PtSn4 in Ccce (-1% biaxial strain in the (001) plane) was studied in MACE-MPA-0 (machine-learned potential), where its mean atomic volume equals 24.2 Å3/atom. As measured, unstrained PtSn4 (Ccce) has a volume of 23.39 Å³/atom (diffraction). Co1 Fe1 in Imma (+1.6% biaxial strain in the (001) plane, other dimensions held) was studied in MACE-MPA-0 (machine-learned potential), where its ΔE vs. the undeformed cell equals 8.790 meV/atom and its average in-plane stress (tensile positive) equals 7.287 GPa. O6 Pb1 Sn2 Sr1 in Fm$\bar{3}$m was studied in PW91, where its enthalpy of formation equals -1.87 eV per atom. Cl1 F1 K2 O4 S2 in Pm (-3% uniaxial strain along [100]) was studied in PBEsol (remark: doubtful), where its m$_{e}$* equals 0.42 m_0. FeMo2 in P-3m1 (P-3m1 order with 42% unlike pairs) was studied in r²SCAN+rVV10, where its density of states N(E) averaged over approximately E$_{F}$ ± 0.4 eV equals 0.683 states/eV per atom, its spin polarization near the Fermi level equals 15.37 % and its largest atomic spin magnetic moment equals 2.628 Bohr magnetons. Within LDA, As1 Ga1 Ti6 in P$\bar{6}$m2 (-2% biaxial strain in the (0001) plane) is found to have a density of states N(E) averaged over approximately E$_{F}$ ± 0.2 eV of 0.916 states/eV per atom. Mo1 O8 Ta1 V1 in Cm (at 7.5 GPa) was studied in r2SCAN, where its maximum distance from O to its first-shell neighbors equals 2.099 angstrom and its relative volume change equals -4.285 %. Within PET-OMAD-S (machine-learned potential), C1 Nb1 Si1 Ta1 in R3m is found to have a mean atomic volume of 13.8 Å3/atom.